Calculated properties

According to mBEEF, ZrNbSi2Bi2 (P4mm, no. 99) (+1.2% uniaxial strain along [001]) has an E(ε) − E(0) of 1.099 meV per atom and a uniaxial stress σ (positive in tension) of 1.620 GPa.

At the r²SCAN level, NbW (Cmmm, no. 65) shows a volume of 17 Å³/atom.

According to r²SCAN, Ta3W2Ru3 (Imm2, no. 44) has an E_f of 0.0 eV/atom.

At the GGA-PBEsol level, alpha-CTa2 (at 2.5 GPa) shows a volume of 14 Å³/atom. As measured, CTa2 (P-3m1) at ambient pressure has a volume of 13.77 Å³/atom (293 K, diffraction).

According to AM05, Ca2ReRh3 (R-3m, no. 166) (remark: doubtful: it includes the strain energy of another functional's geometry) has an E_f of -0.2 eV/atom.

According to LDA, Zr2FeN (P63/mmc, no. 194) has an orbital magnetic moment μL of the most magnetic species of 0.020 μB, a ν_VRH of 0.309, a longitudinal wave speed cL in a polycrystal of 6.295 km/s, a shear sound speed (polycrystalline) of 3.312 km/s and a θD from elastic constants of 459.0 K.

According to GGA-PBEsol, CrGaB2O6 (R-3, no. 148) (remark: doubtful) has a me* of 2.37 m_e.

At the HSE level, WRe4Al (F-43m) shows a calculated band gap Eg of 0.0 eV.

According to r²SCAN, CuMnO2 (P-1) (+1% uniaxial strain along [100]) has a volume of 12 Å³/atom. In the lab, unstrained CuMnO2 (C2/m) shows a volume of 11.38 Å³/atom (diffraction).

At the LAK level, RaCaScBiO6 (F-43m) (remark: doubtful) shows a me* of 0.54 m_e.

According to HSE, BaTa3O8 (C2/m, no. 12) (remark: doubtful: it includes the strain energy of another functional's geometry) has an E_f of -2.8 eV/atom.

At the TASK level, AsS (C2/c) (at 4.5 GPa) shows a me* of 0.60 m_e.

At the rVV10 level, C8H21NO4Te (P-1, no. 2) shows a calculated minimum direct band gap of 2.908 eV.

According to HSE, La3Pd4Ag4 (Immm) has an E_f of -0.6 eV/atom.

At the GLLB-SC level, SnGe3Se3Te (Pm) shows a me* of 0.47 m_e.

At the SevenNet-l3i5 (machine-learned potential) level, Y2Ag5Si2 (P4/mmm, no. 123) shows a bulk elastic modulus of 83 GPa.